Calculated properties

cubic CeO2, +1.5% biaxial strain in the (001) plane, other dimensions held
functional: HSEsol
calculated min. direct gap: 3.493 eV
experiment: unstrained CeO2 (cubic fluorite, Fm-3m): smallest direct gap 3.27 eV (powder, UV-vis absorption)

ZnGeN2 (R-3m), -1.2% biaxial strain in the (0001) plane
functional: DFT (PBEsol)
calculated min. direct gap: 1.094 eV
experiment: unstrained ZnGeN2 (orthorhombic, Pna21): band gap 3.3 eV (direct)

BN (P-6m2), -2% biaxial strain in the (0001) plane
functional: HSE06@PBE
calculated min. direct gap: 6.007 eV
experiment: BN (hexagonal (layered), P63/mmc): smallest direct gap 6.42 eV (film, 300 K, photocurrent excitation spectroscopy)

Al2PSb (P3m1), -1.5% biaxial strain in the (0001) plane
functional: GW (G₀W₀@PBE)
calculated min. direct gap: 0.950 eV

GaP
functional: DFT (PBEsol)
calculated min. direct gap: 1.786 eV
experiment: smallest direct gap 2.78 eV (298 K, at zone centre)

B1 CaS
functional: PBE+D3(BJ)
calculated min. direct gap: 3.348 eV
experiment: smallest direct gap 5.34 eV (NaCl structure, 2 K, at X)

GeSi3 (P-4m2), +3.6% biaxial strain in the (110) plane, other dimensions held
functional: DFT (r2SCAN)
calculated min. direct gap: 0.882 eV

cubic perovskite CsCaF3, at 2 GPa
functional: hybrid DFT (HSE06)
calculated min. direct gap: 9.508 eV

BAlP2 (P-4m2)
functional: GW (G₀W₀@PBE)
calculated min. direct gap: 1.471 eV

wurtzite GeC (P63mc), +2% biaxial strain in the (0001) plane
functional: DFT (PBEsol)
calculated min. direct gap: 2.295 eV

wurtzite SiC, -1.5% biaxial strain in the (0001) plane
functional: revPBE
calculated min. direct gap: 4.470 eV
experiment: unstrained SiC (cubic, F-43m): smallest direct gap 6.0 eV (300 K)

AlH3 (R-3c), at 20 GPa
functional: PBE0
calculated min. direct gap: 5.855 eV
experiment: AlH3 (R-3c) at ambient pressure: optical gap 3.72 eV (powder, UV-vis diffuse reflectance absorption edge)

Zn2STe (R3m), +1.5% biaxial strain in the (0001) plane
functional: HSE06@PBE
calculated min. direct gap: 1.143 eV

LiAlTe2 (I-42d)
functional: HSE06@PBE
calculated min. direct gap: 2.976 eV

delafossite AgInO2, at 5 GPa
functional: HSE06@PBE
calculated min. direct gap: 2.664 eV
experiment: AgInO2 (3-layer polytype, R-3m) at ambient pressure: smallest direct gap 3.0 eV (powder, diffuse reflectance)

NaInSe2 (R-3m), -2.4% biaxial strain in the (0001) plane
functional: HSE06@PBE
calculated min. direct gap: 2.077 eV

double perovskite Ba2CdWO6 (Fm-3m)
functional: PBE0@PBE
calculated min. direct gap: 5.797 eV

wurtzite SiGe (P63mc), +2.4% biaxial strain in the (0001) plane
functional: DFT-LDA
calculated min. direct gap: 0.154 eV

cubic KTaO3, -0.75% biaxial strain in the (001) plane
functional: DFT-LDA
calculated min. direct gap: 2.709 eV
experiment: unstrained KTaO3 (Pm-3m): smallest direct gap 4.15 eV (295 K, spectroscopic ellipsometry)

InPS4 (I-4)
functional: AM05
calculated min. direct gap: 2.486 eV
experiment: band gap 3.44 eV

LiInO2 (I41/amd), +1% biaxial strain in the (001) plane
functional: HSE06@PBE
calculated min. direct gap: 3.999 eV

CuAu-I GaAlAs2, -1.2% biaxial strain in the (110) plane
functional: RPBE
calculated min. direct gap: 0.918 eV

MgZnO2 (R3m)
functional: DFT (PBE)
calculated min. direct gap: 1.729 eV
experiment: MgZnO2 (alloy, P63mc): band gap 4.5 eV (film)

rutile SnO2 (P42/mnm), started as rutile
functional: hybrid DFT (HSE06)
calculated min. direct gap: 2.359 eV
experiment: band gap 3.5 eV (approximate)